At the DFT-r2SCAN level, Hg₃Pr₇ (P6₃mc, hexagonal) (remark: 4f levels left out) shows a calculated band gap of 0.00 eV.

According to DD-r²SCANH with spin-orbit coupling, MgTe₂O₅ (Pbcn, orthorhombic) has a calculated band gap of 4.18 eV.

When Fe2SiSe4 (Pnma) is measured, the band gap is 0.66 eV (olivine-type orthorhombic, diffuse reflectance spectroscopy). According to DFT-HSE06, Fe2SiSe4 (Pnma) has a calculated band gap of 1.84 eV.

According to r²SCAN+rVV10, Zr₂Se₃S (Pm, monoclinic) has a calculated band gap of 0.68 eV.

According to r²SCAN+rVV10, In₂AgAsTe₂ (I4̄m2, tetragonal) has a calculated band gap of 0.12 eV.

At the DFT-PBEsol level, In₈CoTm₂ (P4/mmm, tetragonal) (remark: 4f levels left out) shows a calculated band gap of 0.00 eV.

According to DFT-HSE06, Bi₄CaO₉ (Cmc2₁, orthorhombic) has a calculated band gap of 1.13 eV.

At the DFT-HSE06 level, ikunolite (Bi₄S₃) (R3̄m, rhombohedral) shows a calculated band gap of 0.00 eV.

At the DFT-HSE06 level, AlGeO₃ (P3̄1m, trigonal) shows a calculated band gap of 3.92 eV.

As measured, In2Se3 (P61) has a band gap of 1.81 eV (γ). At the DD-r²SCANH with spin-orbit coupling level, γ-diindium triselenide shows a calculated band gap of 2.26 eV.

When AlGaO3 (alloy, R-3c) is measured, the band gap is 6.45 eV (film, XPS energy-loss onset). At the DD-RSH-CAM with spin-orbit coupling level, AlGaO₃ (Pna2₁, orthorhombic) shows a calculated band gap of 7.24 eV.

At the r²SCAN+rVV10 level, MgCaSr (P4/nmm, tetragonal) shows a calculated band gap of 0.00 eV.

According to DFT-HSE06, Zn₅Te₄Se (P3m1, trigonal) has a calculated band gap of 1.51 eV.

At the DFT-HSE06 level, Cd₅Te₄S (R3m, rhombohedral) shows a calculated band gap of 1.13 eV.

According to DD-RSH-CAM with spin-orbit coupling, CdGeTeO6 (P312) has a calculated band gap of 5.34 eV.

At the DFT-HSE06 level, TiSnO4 (I41/amd) shows a calculated band gap of 3.99 eV.

At the DFT-HSE06 level, Ga₃Sr₃N₅ (P1̄, triclinic) shows a calculated band gap of 2.56 eV.

As measured, La4O4Se3 (Amm2) has an optical gap of 1.9 eV (roughly, at an unstated temperature, by diffuse reflectance). At the an optimally tuned hybrid with spin-orbit coupling level, La₄O₄Se₃ (Amm2, orthorhombic) shows a calculated band gap of 2.56 eV.

At the DFT-HSE06 level, Al₃AgAs₂Te₂ (P4̄m2, tetragonal) shows a calculated band gap of 1.57 eV.

At the DFT-HSE06 level, In₂K₂Te₃ (C2/m, monoclinic) shows a calculated band gap of 1.63 eV.

At the r²SCAN+rVV10 level, Ga₃Cs₅Se₇ (C2/m, monoclinic) shows a calculated band gap of 2.61 eV.

According to DFT-r2SCAN, Al₃Co₃Si₄ (Im3̄m, cubic) has a calculated band gap of 0.00 eV.

According to DFT-r2SCAN, Ga₅Co₁₀Mn₄Cr (R3̄m, rhombohedral) has a calculated band gap of 0.00 eV.

According to r²SCAN+rVV10, GaNd₅Te₄ (I4/m, tetragonal) (remark: 4f levels left out) has a calculated band gap of 0.00 eV.

According to r²SCAN+rVV10, BiScS3 (Pnma) has a calculated band gap of 1.72 eV.

At the optB86b-vdW level, IrKSi (P4/nmm, tetragonal) shows a calculated band gap of 0.00 eV.

According to r²SCAN+rVV10, InYS₃ (P2₁/m, monoclinic) has a calculated band gap of 2.38 eV.

At the DD-RSH-CAM with spin-orbit coupling level, BeLu₂O₄ (Pnma, orthorhombic) shows a calculated band gap of 7.28 eV.

Experimentally, BN (P63/mmc) has a band gap of 6.4 eV (hexagonal, approximate). At the DFT-HSE06 level, h-boron nitride shows a calculated band gap of 5.52 eV.

According to DD-r²SCANH, Li2Ti4O9 (P-3c1) has a calculated band gap of 5.10 eV.

At the DFT-HSE06 level, Ho2SnI2 (P-3m1) (remark: 4f levels left out) shows a calculated band gap of 0.19 eV.

At the optB86b-vdW level, LaCa₇N₃ (P3m1, trigonal) shows a calculated band gap of 0.00 eV.